| Crystal | Space group | System | Method | Largest local magnetic moment (spin contribution) [μB] | observed |
|---|---|---|---|---|---|
| PbNiCl4 | C2/m | -3% biaxial strain in the (100) plane | PBE | 1.468 | - |
| LiCuMnF6 | P42nm | - | PBE+U | 3.920 | - |
| AlFeP2S6 | - | two-dimensional crystal | PBEsol | 2.656 | - |
| ferberite (FeWO4) | - | spins alternating (001) planes | PBE | 3.522 | FeWO4 (P2/c): ordered moment = 4.75 μB (for Fe, 30 K, neutron powder diffraction) |
| LaTiAl2O6 | I-42m | - | r2SCAN | 0.892 | - |
| Mn2Ga2O5 | Ima2 | - | r2SCAN | 4.510 | - |
| MgCoVO4 | Pnma | - | PBE+U | 2.670 | - |
| SrMnV2O7 | P21 | - | PBE+U | 3.860 | - |